Pt2CuGa [P4/mmm] | mBEEF | calculated band gap: 0.00 eV
Hf₂TiZr₃Ge₄ [Amm2] | TM | calculated band gap: 0.00 eV
Co₂Ag₂In₃Sb₃ [P3m1], at 8 GPa | PBEsol+DMFT | calculated band gap: 0.00 eV
cubic SnK₂Cl₆, -2% biaxial strain in the (001) plane | HSE06@PBE | calculated band gap: 3.64 eV
CoTi₂Si₂ [P4/mbm] | r2SCAN | calculated band gap: 0.00 eV
RuTi2O6 [P312], -1.5% biaxial strain in the (0001) plane | r2SCAN | calculated band gap: 0.00 eV
MgPbS₂ [P3m1] | r2SCAN | calculated band gap: 1.45 eV
Fe3Pd3Pt2Ni2 [Pm], +5.4% shear strain between [100] and [010] | r2SCAN-L | calculated band gap: 0.00 eV
Cd3Hg2S5 [Imm2], +1.5% biaxial strain in the (001) plane | HSE06 | calculated band gap: 1.27 eV
Sr₄SeTe₃ [Cmmm] | DSH | calculated band gap: 2.95 eV
Sc₄AsTeSeS [Imma], Imma order with 100% unlike pairs | HSE06 | calculated band gap: 0.00 eV
Sn4SeS3 [Cm], Cm order with 40% unlike pairs | GW (G0W0 from HSE06) | calculated band gap: 0.66 eV [experiment: SnS0.75Se0.25 (alloy, orthorhombic, Pnma): smallest direct gap = 1.2 eV (film, UV-Vis transmission)]
TaI3Br [C2/m] | evGW0@r2SCAN | calculated band gap: 1.68 eV
MgZrIrCo [P-43m] | LDA | calculated band gap: 0.00 eV
CS₂ [Pnma] | LDA | calculated band gap: 2.36 eV
cubic ZrBaO₃ [Pm3̄m], -3% biaxial strain in the (110) plane | PBEsol | calculated band gap: 3.02 eV [experiment: unstrained ZrBaO3 (cubic perovskite, Pm-3m): band gap = 5.3 eV]
Te-I | LDA | calculated band gap: 0.00 eV [experiment: band gap = 0.33 eV]
WV₂HfO₁₀ [P4] | r2SCANh (remark: doubtful: the cell's symmetry or starting geometry may have kept it from a lower structure) | calculated band gap: 2.07 eV
LaYSbBi [R3m], -2% uniaxial strain along [11-20] | HSE06 | calculated band gap: 0.00 eV
VW3Se8 [Pmm2], -1.5% biaxial strain in the (010) plane, other dimensions held | HSE06+D3(BJ) | calculated band gap: 0.00 eV
tetragonal scheelite VBiO₄, +0.8% biaxial strain in the (001) plane | HSE06 | calculated band gap: 3.42 eV
Fe₄TiMg [F4̄3m] | r2SCAN+rVV10 (remark: doubtful) | calculated band gap: 0.00 eV
Ni₂Co₂PtSi₁₀ [R3m], at 3 GPa | HSE06 | calculated band gap: 0.00 eV
Ag₃CrTe₄ [Ima2] | HSE06 | calculated band gap: 0.00 eV
Be2HgZnTeSe3 [Cm], +1.6% biaxial strain in the (001) plane | PBEsol | calculated band gap: 0.49 eV
PtTaSSe₃ [P3m1] | LDA (VWN) | calculated band gap: 0.00 eV
Ga₂Cu₅ZnCa₄ [Amm2] | HSE06 | calculated band gap: 0.00 eV
In3Al2P5 [R3m], -3% biaxial strain in the (11-20) plane, other dimensions held | HSE06 | calculated band gap: 1.53 eV [experiment: In3Al2P5 (alloy, P63mc): band gap = 2.23 eV (nanostructure, 300 K, photoluminescence)]
Ni₂Pt₂CoFe [P6̄m2], at 4 GPa | MS-PBEl | calculated band gap: 0.00 eV
GaTlSSe [P3m1], +0.75% uniaxial strain along [1-100] | HSE06+D3 | calculated band gap: 0.87 eV
Co3Cu2AgSb6 [R-3], on the lattice of Co3AgPd2Sb6 | r2SCAN | calculated band gap: 0.00 eV
GaCdAgTe₃ [Cm], Cm order with 57% unlike pairs | r2SCAN | calculated band gap: 0.29 eV